Calculated properties

We ran DFT-PBEsol on ordered Hf₀.₅Zr₀.₂₅Ti₀.₂₅O₂ [Pm] and found that its shortest Ti nearest-neighbour distance is 1.799 Å and its distance from Ti to its farthest first-shell neighbor is 2.011 Å.
When SnGeO4 [Cmmm] (+2.4% biaxial strain in the (100) plane) is calculated with DFT (r2SCAN), the direction-averaged hole mass m_h (harmonic mean) is 1.477 m₀, the energy difference ΔE with respect to the unstrained lattice is 18.55 meV per atom and the mean in-plane stress (negative in compression) is 11.53 GPa.
When NbMoSe₄ [P-3m1] is calculated with DFT (LDA), the enthalpy of formation is -0.80 eV/atom.
When CSi₄ [Imm2] (+4.5% biaxial strain in the (001) plane, other dimensions held) is calculated with DFT (r2SCAN), the ⟨d_NN⟩ is 2.109 Å, the shortest C nearest-neighbour distance is 1.962 Å and the distance from C to its farthest first-shell neighbor is 2.110 Å.
When IrPtNi₂Al₄ [I4mm] is calculated with hybrid DFT (HSE06), the DOS near E_F (about ±0.2 eV) is 0.282 states/eV per atom.
When Rn [P63/mmc] is calculated with DFT (LDA), the B_0 is 7 GPa.
We ran HLE17 on NaSc₂SbO₆ [R3] and found that its calculated electronic band gap is 3.78 eV.
When Pb₃Cd₂S₃Te₂ [R3m] (+3% uniaxial strain along [1-100]) is calculated with PET-MAD-S 1.6 (machine-learned potential), the volume per atom is 27.7 Å^3/atom.
When SrMg₂Cu₂ [I4/mmm] is calculated with MS-PBEl, the calculated electronic band gap is 0.00 eV.
We ran hybrid DFT (HSE06) on LaTeSe₂O [P4/nmm] (+0.75% biaxial strain in the (001) plane) and found that its DOS near E_F (about ±0.2 eV) is 0.130 states/eV per atom.
We ran DFT-PBEsol on Mn₃CoNi₄ [P4/mmm] (remark: doubtful) and found that its MAE (positive for easy axis) is -0.002 meV per atom and its E_MCA/V (easy axis positive) is -0.037 MJ/m³.
We ran LAK on BaMgAgGa [R3m] (+3.6% uniaxial strain along [0001], other dimensions held) and found that its DOS near E_F (about ±0.2 eV) is 0.610 states/eV per atom and its avg. Fermi velocity v_F is 3.905 10⁵ m/s.
When HfSn₂S₆ [P-31m] is calculated with rev-vdW-DF2, the B_0 is 33 GPa.
We ran OFR2 on W₂FeB₂ [P4/mbm] and found that its DOS near E_F (about ±0.2 eV) is 0.433 states/eV per atom, its spin polarisation near the Fermi level is -29.49 % and its highest spin magnetic moment among all atomic sites is 1.680 Bohr magnetons.
We ran hybrid DFT (HSE06) on La₃Cu₂Zn₄ [C2/m] (+1.2% shear strain between [100] and [010]) and found that its DOS near E_F (about ±0.2 eV) is 0.672 states/eV per atom, its energy difference ΔE with respect to the unstrained lattice is 0.160 meV per atom and its shear component of the stress tensor is 0.207 GPa.
When InLuGe₂O₇ [C2/m] (on the lattice of InScGe2O7) is calculated with DFT-PBEsol (remark: doubtful: a control may not isolate what it is meant to, or may not be quite as described), the strong-absorption onset (α = 10 μm⁻¹) is 4.474 eV.
We ran PET-OMat-S (machine-learned potential) on Hg₆S₂SeTe₃ [C2/m] and found that its volume per atom is 25.9 Å^3/atom.
We ran hybrid DFT (HSE06) on V₂CO [P6₃/mmc] and found that its B_0 is 285 GPa.
We ran DFT (r2SCAN) on AgFe₂SbTe₄ [Aem2] (remark: doubtful: it relaxed to a cell whose proportions differ from the given one's by over 8%) and found that its calculated minimum vertical band gap is 0.055 eV.
When La₂NiSb [Pnma] is calculated with SevenNet-0 (machine-learned potential), the volume per atom is 27.7 Å^3/atom.
When Zr₂TiS₃Se₃ [R3] (+0.5% uniaxial strain along [11-20]) is calculated with HSE06+D3, the calculated minimum vertical band gap is 1.500 eV, the energy difference ΔE with respect to the unstrained lattice is 0.174 meV per atom and the uniaxial stress (+ tensile, − compressive) is 0.599 GPa.
When SrTa2O6 [P-31m] (-1.2% biaxial strain in the (10-10) plane) is calculated with DFT-PBEsol, the volume per atom is 14.1 Å^3/atom. In the lab, unstrained SrTa2O6 (Pnma) shows a volume of 13.12 Å³/atom (diffraction).
We ran DFT (r2SCAN) on Co₃AsO₈ [R-3m] (at 20 GPa) and found that its cell parameter a is 5.290 Å, its cell length c is 13.37 Å, its theoretical density is 5.837 g/cm³, its ⟨d_NN⟩ is 1.822 Å, its shortest O nearest-neighbour distance is 1.819 Å and its distance from O to its farthest first-shell neighbor is 1.856 Å.
We ran MACE-MPA-0 (machine-learned potential) on Ag₅BiO₅ [C2/m] (-0.8% biaxial strain in the (001) plane) and found that its volume per atom is 15.1 Å^3/atom.